Computed values

La6PtS3Se2 [C2/m] was studied in r²SCAN+rVV10, where its cell volume per atom equals 26.7 Å^3/atom.
Within r²SCAN+rVV10, O5PdSe2 [C2/c] is found to have a cell volume per atom of 14.3 Å^3/atom. When it is measured, the volume is 14.49 Å³/atom (193 K, diffraction).